Simulation summary

Sc3GaTi2O10 (scandium gallium titanium oxide) [P2_1] | r2SCAN+U | density: 4.41 g/cm³ | energy above competing phases: 45 meV/atom
HgC4F6 [P-1] | the Bethe-Salpeter equation for an X-ray absorption spectrum (on r2SCAN's bands) (remark: at one of F's 3 sites) | cross-section at the first peak of the F K edge by the Bethe-Salpeter equation: 2.81 Mb
Ca2Cu2HfS5 (calcium copper hafnium sulfide) [C2/m] | r2SCAN+rVV10 | density: 4.79 g/cm³ | energy above competing phases: 7 meV/atom | cohesive energy: 5.08 eV/atom
Rb2BaBr4 (rubidium barium bromide) [I-42d] | r2SCAN+rVV10 | volume: 35 Å³ per atom
Li2BeGeSe4 [I-4] | r2SCAN | net moment: 0.0 μB per atom
chalcopyrite MgGeAs2 | r2SCAN | volume: 25 Å³ per atom
intermetallic TcCo2In4 [P4/mmm] | r2SCAN+DMFT at 600 K with a fixed double counting | resistivity's change with a tenth of the assumed scattering rate: 78 %
Y3Co4 [C2/m] | r2SCAN | net moment: 0.0 μB per atom
Ni2NbGa [P63/mmc] | r2SCAN (remark: the magnetic order is undecided) | largest atomic moment: 0.08 μB | magnetisation: 0.04 T | size of the spin polarisation at Fermi level: 35 % | lead of parallel spins over the best other order: 1 meV per magnetic atom
Rb2Li2SiO4 [P-1] | r2SCAN | density: 3.60 g/cm³ | energy above competing phases: -18 meV/atom | cohesive energy: 4.69 eV/atom
ZnMnO3 [R-3] | r2SCAN (remark: the magnetic order is undecided) | largest atomic moment: 2.53 μB | magnetisation: 0.72 T | lead of parallel spins over the best other order: 0.0 meV per magnetic atom
1T-LiTiS2 [P-3m1] | r2SCAN+rVV10 (remark: the magnetic order is undecided) | largest atomic moment: 0.62 μB | magnetisation: 0.15 T | size of the spin polarisation at Fermi level: 27 % | lead of parallel spins over the best other order: 3 meV per magnetic atom
NbSiO4 [I4_1/amd] | HSE06 | volume: 11 Å³ per atom
Rb2CuTaTe4 (rubidium copper tantalum telluride) [Fddd] | r2SCAN+rVV10 | volume: 36 Å³ per atom
Cd2Mn3O8 (cadmium manganese oxide) [C2/m] | r2SCAN+U (remark: the magnetic order is undecided) | net moment: 0.7 μB per atom
hexagonal ZrP | isotropic Eliashberg theory in PBEsol | superconducting temperature by isotropic Eliashberg theory: 0.0 K
beta-Sr2GeN2 | r2SCAN | bulk modulus: 67 GPa
Ba3Sr3As2N2 [P63/mmc], (11-20) surface | r2SCAN+rVV10 | ionization potential: 1.9 eV
CdCN2 [R-3m] | HSEsol | volume: 13 Å³ per atom [expt.: volume = 13.10 Å³/atom (diffraction)]
intermetallic Ho3Ni6Al2 [Im-3m] | r2SCAN | volume: 16 Å³ per atom [expt.: volume = 15.96 Å³/atom (diffraction)]
wurtzite-stannite Cu2ZnGeS4 [Pmn2_1], temperature: 300 | HSE06 | lattice thermal conductivity in its best direction at 300 K by the Boltzmann equation in HSE06: 8.11 W/(m K) | mean lattice thermal conductivity with one isotope of each element at 300 K by the Boltzmann equation in HSE06: 7.51 W/(m K) | share of the heat-carrying phonons' scattering that is by four-phonon collisions at 300 K by the Boltzmann equation in HSE06: 14.0 % | free path beyond which half of the heat is carried at 300 K by the Boltzmann equation in HSE06: 167.2 nm | lattice thermal conductivity along a at 300 K by the Boltzmann equation in HSE06: 7.73 W/(m K) | lattice thermal conductivity along b at 300 K by the Boltzmann equation in HSE06: 6.48 W/(m K)
Pd6Te (palladium telluride) [R-3m] | r2SCAN | width of the hyperbolic range of photon energy: 0.00 eV | chroma C*: 4.4 | lightness L*: 81 | redness a*: 2 | yellowness b*: 4 | least plasma energy over polarisations: 3.91 eV
HgCd4Te5 [R3m], temperature: 600, bands: hse06, carriers: holes, doping: 19 | perturbation theory (r2SCAN) | electronic permittivity, as AMSET was given it: 8.7
Zr4Cu3 [I4/mmm] | r2SCAN | energy of formation: -0.1 eV per atom
CaZn2(PO4)2 [P-1] | HSE06 | computed band gap: 5.9 eV
PbTi2O6 (lead titanium oxide) [C2/m] | r2SCAN with independent particles and HSE06's gap, at long wavelengths | long-wave birefringence by independent particles: 0.126 | long-wave refractive index by independent particles: 2.36
sulvanite Cu3NbTe4 [P-43m] | r2SCAN+rVV10 | lowest optical vibration at Γ: 65 cm⁻¹ | highest vibration at Γ, with the longitudinal shift: 266 cm⁻¹
ordered Mg0.2Zn0.8Se [P3m1] | DD-r2SCANH with spin-orbit coupling | computed band gap: 2.9 eV
Zr4WN4 [I4/m], (310) surface | r2SCAN | work function: 2.6 eV
MgSn2Sb2 (magnesium tin antimonide) [Cmc2_1], (150) slab | r2SCAN+rVV10 | surface energy: 0.4 J/m²
Ca2V3O8 [C2/m] | Boltzmann equation in r2SCAN+U (remark: without scattering by spins) | ratio of the lattice thermal conductivity in r2SCAN+U at 300 K in the best direction to that in the worst: 1.16 | lattice thermal conductivity in r2SCAN+U at 300 K in the worst direction: 5.49 W/(m K) | mean lattice thermal conductivity at 300 K by the Boltzmann equation in r2SCAN+U: 5.79 W/(m K)
ScReSi (scandium rhenium silicide) [Pnma] | r2SCAN | bulk modulus: 182 GPa